Computed values

r²SCAN predicts that a dilute Cd solute in CdNi<sub>16</sub>Ge<sub>15</sub> (Pm) has an enthalpy of solution of the dopant of 0.61 eV, an enthalpy of solution of the dopant at saturation of 0.61 eV, a solute misfit volume ΔV of 4.9 Å³ and a binding energy E<sub>bind</sub> between a dopant atom and a vacancy of 0.44 eV.

the study of doping limits (r2SCAN, against HSE06's band edges) gives Zn2PtO4 (Cmm2) a p-type doping limit above the VBM of 0.06 eV, a CBM energy minus n-type Fermi-level pinning energy of 1.22 eV and a lower of the two doping limits, each measured into the gap from its band edge of 0.06 eV.

HSE06+D3 predicts that Sn<sub>2</sub>P<sub>2</sub>Se<sub>6</sub> (R-3) has a calculated energy gap of 1.38 eV. Experimentally, Sn2P2Se6 (Pc) has a band gap of 2.0 eV (77 K).

r2SCAN+rVV10 predicts that Mg<sub>5</sub>O<sub>5</sub>HF (P-3m1) has a mass density of 3.29 g/cm³, a decomposition energy (negative if stable) of 35 meV/atom and a cohesive energy per atom of 5.09 eV per atom.